rock-salt MgS (#225) was studied in PBE, where its calculated E$_{gap}$ equals 2.73 eV.
Within PBEsol, δ-TiH$_2$ (pressurized to 1.5 GPa) is found to have a calculated E$_{gap}$ of 0.00 eV. Measurements on TiH2 (Fm-3m) at ambient pressure find a band gap of 0 eV (metallic, no gap).